- CaCd2P2 [P-3m1]: PBE+D3(BJ) calculated smallest direct gap 0.921 eV [experiment: band gap = 1.58 eV (powder, photoluminescence)]
- TaN [P-6m2], Hf substituting for Ta, under -2.4% of biaxial strain in the (0001) plane, 12.5% Hf: DFT-PBEsol lattice constant a 2.854 Å, lattice constant c 2.907 Å, mean distance from the doped site to its 6 nearest neighbours 2.227 Å, change in volume per atom 0.280 %
- orthorhombic perovskite monostrontium ruthenate: DFT-PBE (remark: doubtful: differences from other cells or methods may come from unequal k-meshes, smearings or other settings) largest spin moment on one atom 1.092 μB [experiment: ordered moment = 1.4 μB (for Ru, neutron powder diffraction)]
- alpha-quartz SiO2 [P3221], (0001) surface, 16.3 Å film: PBE+D3(BJ) electron affinity 4.49 eV [experiment: SiO2 (amorphous): electron affinity = 0.9 eV (298 K)]